First-principles data

[PET-MAD-S 1.6+D3(BJ) (machine-learned potential)] HfNF in F-43m, -2.4% strain applied along the [111] axis: volume = 11.2 Å³ per atom
[DFT-LDA] ScAlP2 in P3m1, under an applied pressure of 2 GPa: volume = 21.8 Å³ per atom
[EAM (force field)] Fe2CoNi in P4/mmm, -0.5% uniaxial strain along [001] (remark: doubtful: it relaxed to a cell whose proportions differ from the given one's by over 8%): volume = 11.4 Å³ per atom
[MACE-MPA-0 (machine-learned potential)] rock-salt BaS in Fm-3m: volume = 33.8 Å³ per atom; vs measured: volume 32.58 Å³/atom (diffraction)